Relaxed structures from a DFT study of C on Se's site in As2Se3 (P21/c)

They can include metastable forms and reference structures, such as a clean host or a free molecule. Learned potentials proposed many of the starting structures, and made any amorphous part.

A periodic cell (24 As, 1 C and 35 Se atoms, charge +2), relaxed in DD-RSH-CAM with forces of up to 0.12 eV/Å left:
60
Lattice="0 9.9959 0 0.1042 0 12.0943 12.9675 0 0.0064" pbc="T T T"
As 3.704 6.648 0.079
As 12.551 6.574 0.091
As 8.056 6.704 0.174
Se 0.225 8.704 1.037
Se 8.757 8.745 1.162
Se 3.958 8.747 1.331
Se 1.894 1.976 1.475
Se 6.282 2.004 1.485
Se 10.552 2.077 1.5
Se 2.229 5.794 1.81
Se 11.002 5.816 1.784
Se 6.407 6.019 1.829
As 1.875 8.031 2.632
As 10.429 7.954 2.661
As 5.833 8.098 2.847
As 0.515 2.997 3.19
As 4.872 3.001 3.189
As 9.201 3.147 3.221
Se 4.292 0.917 4.231
Se 12.846 0.931 4.207
Se 8.65 1.045 4.213
Se 9.259 6.985 4.574
Se 4.596 7.098 4.643
Se 2.103 3.767 4.825
Se 6.394 3.823 4.861
Se 10.759 3.875 4.931
Se 12.93 6.855 4.962
As 11.015 8.269 5.564
As 2.738 1.76 5.914
As 7.121 1.818 5.915
As 11.361 1.804 5.918
As 5.987 8.337 6.222
As 1.494 8.192 6.257
Se 2.234 6.187 7.247
Se 6.777 6.288 7.161
Se 4.121 2.946 7.522
Se 8.48 3.026 7.538
Se 12.793 2.969 7.52
C 11.012 8.03 7.535
Se 4.449 9.027 7.937
Se 12.748 8.983 8.014
Se 9.375 8.933 8.101
As 11.968 6.787 8.743
As 3.903 6.868 8.838
As 8.299 6.879 8.895
As 7.113 1.98 9.248
As 11.38 2.004 9.227
As 2.782 1.926 9.266
Se 2.163 4.01 10.269
Se 6.489 4.057 10.256
Se 10.845 4.086 10.27
Se 2.462 7.819 10.544
Se 6.886 7.894 10.558
Se 11.071 7.755 10.729
Se 4.364 1.168 10.916
Se 8.676 1.214 10.913
Se 12.903 1.155 10.892
As 0.622 3.159 11.948
As 5.004 3.197 11.967
As 9.284 3.25 11.967

A periodic cell (24 As, 1 C and 35 Se atoms, charge +1, net moment 1 μB), relaxed in DD-RSH-CAM with forces of up to 0.13 eV/Å left:
60
Lattice="0 9.9959 0 0.1042 0 12.0943 12.9675 0 0.0064" pbc="T T T"
As 12.521 6.597 0.074
As 3.776 6.672 0.178
As 8.032 6.683 0.173
Se 0.166 8.693 1.08
Se 8.698 8.746 1.145
Se 4.28 8.747 1.252
Se 1.914 1.995 1.486
Se 6.272 2.026 1.495
Se 10.565 2.083 1.512
Se 10.951 5.829 1.756
Se 2.241 5.863 1.905
Se 6.519 5.928 1.907
As 10.371 7.96 2.649
As 1.718 8.028 2.778
As 5.952 8.048 2.864
As 0.548 3.043 3.197
As 4.869 3.02 3.207
As 9.215 3.154 3.234
Se 4.287 0.927 4.222
Se 8.655 1.039 4.205
Se 12.872 0.964 4.198
Se 9.201 7.002 4.546
Se 4.628 7.059 4.637
Se 0.191 7.023 4.661
Se 2.118 3.793 4.861
Se 6.409 3.82 4.876
Se 10.773 3.897 4.932
As 10.901 8.357 5.56
As 2.747 1.753 5.91
As 7.117 1.799 5.91
As 11.379 1.815 5.91
As 1.758 8.114 6.112
As 5.996 8.271 6.235
Se 6.744 6.227 7.206
Se 2.178 6.146 7.314
Se 4.145 2.913 7.526
Se 8.481 2.988 7.542
Se 12.801 2.957 7.53
C 10.822 8.117 7.494
Se 12.666 9.048 7.797
Se 4.424 8.979 7.931
Se 9.192 8.928 8.146
As 11.915 6.916 8.617
As 3.863 6.849 8.894
As 8.202 6.867 8.978
As 11.407 1.953 9.239
As 2.785 1.894 9.251
As 7.115 1.953 9.255
Se 2.178 3.98 10.258
Se 6.469 4.027 10.256
Se 10.856 4.047 10.269
Se 2.495 7.827 10.64
Se 6.754 7.857 10.627
Se 11.096 7.806 10.688
Se 4.353 1.142 10.916
Se 12.949 1.139 10.9
Se 8.681 1.206 10.925
As 0.638 3.162 11.95
As 4.972 3.182 11.968
As 9.302 3.252 11.965

A periodic cell (24 As and 36 Se atoms), relaxed in HSE06:
60
Lattice="0 9.9959 0 0.1042 0 12.0943 12.9675 0 0.0064" pbc="T T T"
As 3.764 6.752 0.136
As 8.089 6.79 0.145
As 12.417 6.76 0.149
Se 0.119 8.797 1.171
Se 4.377 8.802 1.176
Se 8.746 8.836 1.17
Se 1.895 2.034 1.469
Se 6.217 2.058 1.469
Se 10.54 2.058 1.47
Se 2.248 5.923 1.837
Se 6.564 5.972 1.844
Se 10.885 5.965 1.851
As 1.674 8.023 2.84
As 5.964 8.074 2.832
As 10.299 8.069 2.843
As 0.504 3.037 3.185
As 4.827 3.05 3.193
As 9.154 3.069 3.19
Se 4.253 0.947 4.193
Se 12.882 0.939 4.194
Se 8.564 0.973 4.199
Se 0.288 7.035 4.557
Se 4.612 7.056 4.57
Se 8.914 7.08 4.567
Se 2.064 3.792 4.855
Se 6.381 3.822 4.861
Se 10.727 3.813 4.856
As 2.725 1.757 5.894
As 7.045 1.788 5.903
As 11.376 1.774 5.901
As 1.676 8.217 6.179
As 5.988 8.246 6.191
As 10.316 8.247 6.185
Se 2.337 6.179 7.216
Se 6.655 6.208 7.225
Se 10.951 6.202 7.222
Se 4.105 2.944 7.515
Se 8.437 2.975 7.514
Se 12.764 2.95 7.522
Se 0.158 9.043 7.881
Se 4.459 9.052 7.891
Se 8.8 9.073 7.888
As 3.888 6.947 8.89
As 12.527 6.944 8.884
As 8.207 6.979 8.898
As 2.734 1.939 9.245
As 7.06 1.971 9.241
As 11.379 1.952 9.245
Se 2.143 4.041 10.236
Se 6.462 4.066 10.242
Se 10.804 4.054 10.246
Se 2.487 7.938 10.606
Se 6.813 7.981 10.618
Se 11.162 7.96 10.609
Se 4.309 1.192 10.906
Se 8.622 1.212 10.909
Se 12.936 1.185 10.912
As 0.624 3.226 11.939
As 4.941 3.24 11.94
As 9.269 3.255 11.943

A periodic cell (24 As, 1 C and 35 Se atoms, charge +2), relaxed in r2SCAN+rVV10:
60
Lattice="0 9.9959 0 0.1042 0 12.0943 12.9675 0 0.0064" pbc="T T T"
As 3.739 6.65 0.061
As 12.546 6.571 0.096
As 8.06 6.699 0.162
Se 0.217 8.709 1.058
Se 8.739 8.765 1.154
Se 4.028 8.767 1.312
Se 1.921 1.957 1.467
Se 6.291 1.991 1.489
Se 10.564 2.031 1.506
Se 2.268 5.789 1.817
Se 10.987 5.795 1.794
Se 6.452 5.965 1.856
As 1.883 8.028 2.654
As 10.404 7.951 2.664
As 5.889 8.074 2.852
As 0.517 2.994 3.176
As 4.853 3.002 3.19
As 9.184 3.121 3.215
Se 4.274 0.896 4.222
Se 12.849 0.91 4.2
Se 8.632 1 4.211
Se 9.197 6.992 4.58
Se 4.598 7.067 4.632
Se 2.095 3.788 4.83
Se 6.385 3.827 4.874
Se 10.74 3.878 4.933
Se 12.918 6.827 4.971
As 10.981 8.284 5.549
As 2.723 1.762 5.923
As 7.11 1.804 5.929
As 11.361 1.798 5.924
As 1.523 8.171 6.215
As 6.008 8.34 6.195
Se 2.274 6.177 7.241
Se 6.779 6.28 7.161
Se 4.133 2.961 7.524
Se 8.495 3.034 7.538
Se 12.804 2.984 7.527
C 10.994 8.072 7.532
Se 4.478 9.075 7.921
Se 12.765 9.017 8
Se 9.343 8.986 8.097
As 11.964 6.813 8.74
As 3.949 6.9 8.838
As 8.287 6.899 8.909
As 7.1 1.981 9.243
As 11.371 1.999 9.23
As 2.771 1.918 9.259
Se 6.482 4.078 10.25
Se 2.151 4.022 10.251
Se 10.832 4.097 10.274
Se 2.466 7.841 10.54
Se 6.846 7.917 10.572
Se 11.068 7.798 10.737
Se 4.354 1.147 10.923
Se 12.898 1.133 10.907
Se 8.662 1.19 10.92
As 0.618 3.157 11.954
As 4.991 3.196 11.972
As 9.277 3.234 11.984

A periodic cell (24 As and 36 Se atoms), relaxed in DD-RSH-CAM:
60
Lattice="0 9.9959 0 0.1042 0 12.0943 12.9675 0 0.0064" pbc="T T T"
As 3.763 6.754 0.138
As 8.087 6.792 0.147
As 12.416 6.761 0.151
Se 0.118 8.798 1.173
Se 4.373 8.803 1.178
Se 8.745 8.836 1.172
Se 1.893 2.032 1.468
Se 6.217 2.056 1.468
Se 10.539 2.056 1.469
Se 2.247 5.924 1.838
Se 6.561 5.975 1.845
Se 10.883 5.967 1.852
As 1.672 8.023 2.841
As 5.96 8.076 2.833
As 10.296 8.069 2.845
As 0.505 3.037 3.183
As 4.829 3.051 3.191
As 9.156 3.07 3.189
Se 4.254 0.949 4.192
Se 12.882 0.94 4.193
Se 8.564 0.976 4.198
Se 0.287 7.033 4.558
Se 4.612 7.055 4.572
Se 8.914 7.079 4.568
Se 2.064 3.793 4.853
Se 6.382 3.824 4.859
Se 10.728 3.814 4.854
As 2.726 1.759 5.892
As 7.045 1.791 5.901
As 11.376 1.776 5.899
As 1.674 8.215 6.18
As 5.987 8.245 6.193
As 10.316 8.245 6.187
Se 2.336 6.178 7.218
Se 6.653 6.207 7.227
Se 10.948 6.2 7.224
Se 4.104 2.945 7.514
Se 8.437 2.977 7.513
Se 12.763 2.951 7.522
Se 0.156 9.04 7.882
Se 4.458 9.05 7.892
Se 8.8 9.07 7.889
As 3.885 6.945 8.891
As 12.523 6.942 8.886
As 8.204 6.978 8.9
As 2.736 1.938 9.244
As 7.062 1.971 9.24
As 11.38 1.951 9.244
Se 2.143 4.039 10.235
Se 6.462 4.064 10.241
Se 10.804 4.052 10.245
Se 2.487 7.938 10.607
Se 6.812 7.982 10.619
Se 11.162 7.96 10.611
Se 4.31 1.191 10.904
Se 8.623 1.21 10.907
Se 12.937 1.183 10.91
As 0.623 3.223 11.938
As 4.941 3.238 11.939
As 9.269 3.252 11.941
